Simulation summary

Formula, Symmetry, System, Functional, Remark, Result, expt.
ZnAl2O4 spinel, Fd-3m, "Bi substituting for Al, 1 in 8", HSE, -, computed widest DOS gap near the Fermi level EF 3.353 eV; computed occupied-unoccupied gap 3.353 eV, -
quartz-type GeO2, -, -, HSE, -, computed widest DOS gap near the Fermi level EF 5.486 eV; computed occupied-unoccupied gap 5.486 eV, "band gap 6.6 eV (hexagonal, quartz type)"
3R-CuGaO2, -, "Mn_{Cu}, 14.3% Mn substitution", HSE, -, computed widest DOS gap near the Fermi level EF 1.038 eV; computed occupied-unoccupied gap 0.404 eV; M_tot per cell 4 Bohr magnetons; maximum spin magnetic moment on a single atom 3.723 Bohr magnetons, "undoped CuGaO2 (R-3m): band gap 2.55 eV (powder, optical absorption)"
TiMo4S8Se2, -, two-dimensional structure, HSE, -, computed widest DOS gap near the Fermi level EF 0.792 eV; computed occupied-unoccupied gap 0.187 eV, -
InGa5AlAs7, No. 8, "Se_{As} (site 7 of 7), site fraction 1/21", r²SCAN+D4, -, computed widest DOS gap near the Fermi level EF 0.897 eV; computed occupied-unoccupied gap 0.000 eV, -
Cd2STe, Pmn21, "neutral Cd vacancy (next to 3 S and 1 Te), 32-atom cell", HSE, -, computed widest DOS gap near the Fermi level EF 1.421 eV; computed occupied-unoccupied gap 0.000 eV, -
BaCuCoF6, C2, "neutral Cu interstitial, 27-atom cell", HSE, -, computed widest DOS gap near the Fermi level EF 1.619 eV; computed occupied-unoccupied gap 0.544 eV; M_tot per cell 11 Bohr magnetons; maximum spin magnetic moment on a single atom 2.715 Bohr magnetons, -
RbCN5O2, No. 1, "P_{N} (site 4 of 5), site fraction 1/20", AM05, -, computed widest DOS gap near the Fermi level EF 2.265 eV; computed occupied-unoccupied gap 2.265 eV, -
Ag2HgGeSTe3, No. 8, "As_{S}, site fraction 1/4", HSE, -, computed widest DOS gap near the Fermi level EF 0.232 eV; computed occupied-unoccupied gap 0.000 eV, -
Zr3TiO8, No. 42, "Bi_{Zr} (4-fold site), site fraction 1/6", LAK, -, computed widest DOS gap near the Fermi level EF 2.420 eV; computed occupied-unoccupied gap 0.382 eV, -
AgAlSe2, No. 115, "Pb_{Ag}, site fraction 1/8", HSE, -, computed widest DOS gap near the Fermi level EF 1.892 eV; computed occupied-unoccupied gap 0.000 eV, "undoped AgAlSe2 (chalcopyrite, I-42d): band gap 2.55 eV"
chalcopyrite CdGeP2, -, "Co_{Ge}, site fraction 1/8", HSE, doubtful, computed widest DOS gap near the Fermi level EF 0.590 eV, undoped CdGeP2 (I-42d): band gap 1.8 eV (0 K)
Sr2FeTaO6, No. 225, "F_{O}, site fraction 1/24", HSE, "not the ground state; doubtful: the run may have ended in a false, metastable or unconverged electronic or spin state", computed widest DOS gap near the Fermi level EF 2.481 eV; computed occupied-unoccupied gap 0.000 eV; maximum spin magnetic moment on a single atom 4.114 Bohr magnetons, "Sr2FeTaO6 (alloy, Pnma): band gap 2.08 eV (nanostructure, diffuse reflectance)"
MgAl2O4, Cmcm, "Sb substituting for Mg, 1 in 10", DD-r²SCANH, doubtful, computed widest DOS gap near the Fermi level EF 3.570 eV, -
Na2PtSe2, Cmc21, -, GW (G₀W₀@HSE06), -, computed widest DOS gap near the Fermi level EF 2.311 eV; computed occupied-unoccupied gap 2.311 eV, -
InSiTe3, P-31m, -, M05-2X, -, computed widest DOS gap near the Fermi level EF 3.344 eV; computed occupied-unoccupied gap 3.344 eV, -
MnIn2GeO6, No. 146, "Ga_{Mn}, site fraction 1/4", PBE0, "doubtful: the moment doesn't fit the electron count, so bands are partly filled on this k-mesh", computed widest DOS gap near the Fermi level EF 1.467 eV; computed occupied-unoccupied gap 0.000 eV; M_tot per cell 15 Bohr magnetons; maximum spin magnetic moment on a single atom 4.341 Bohr magnetons, -
Li4ZnN2, No. 166, -, DD-PBE0, -, computed widest DOS gap near the Fermi level EF 2.289 eV; computed occupied-unoccupied gap 2.289 eV, -
stannite Cu2ZnGeTe4, -, "Zr_{Zn}, site fraction 1/4", HSE, -, computed widest DOS gap near the Fermi level EF 0.323 eV; computed occupied-unoccupied gap 0.000 eV, -
Ba2La2ZnW2O12, No. 148, "La_{i} (q = 0), periodic cell with 38 atoms", r²SCAN, -, computed widest DOS gap near the Fermi level EF 2.225 eV; computed occupied-unoccupied gap 0.584 eV, "undoped Ba2La2ZnW2O12 (R-3): band gap 3.75 eV (powder, diffuse reflectance)"
Cd2GeSe4, No. 82, "As_{Se}, site fraction 1/20", HSE12, -, computed widest DOS gap near the Fermi level EF 1.677 eV; computed occupied-unoccupied gap 1.677 eV; M_tot per cell 1 Bohr magnetons; maximum spin magnetic moment on a single atom 0.423 Bohr magnetons, -
Hf9Se2S16, No. 12, dopants close together, DD-r²SCANH, -, computed widest DOS gap near the Fermi level EF 2.095 eV; computed occupied-unoccupied gap 2.095 eV, -
CaMg2PAs, No. 156, "V_{Mg} (q = 0) (next to 1 As and 3 P), periodic cell with 30 atoms", HSE, -, computed widest DOS gap near the Fermi level EF 1.934 eV; computed occupied-unoccupied gap 0.000 eV, -
Ca2PtO4, No. 55, "S_{O} (next to 2 Pt), site fraction 1/16", HSE, -, computed widest DOS gap near the Fermi level EF 2.546 eV; computed occupied-unoccupied gap 2.546 eV, -